We ran DFT (LDA) on tetragonal silver monoxide (remark: doubtful: the gap is so narrow that the bands may be crossed or inverted) and found that its theoretical E_g is 0.13 eV. Experiment gives AgO (P21/c) a band gap of 1.0 eV (lower end of a quoted experimental range).

We ran GW (G0W0@r2SCAN) on SiTe (silicon monotelluride) in Cmc21 (-1% (010) biaxial strain) and found that its theoretical E_g is 1.16 eV. As measured, unstrained SiTe (amorphous) has an optical gap of 1.24 eV (mobility edge to mobility edge transition, pump-probe reflectivity).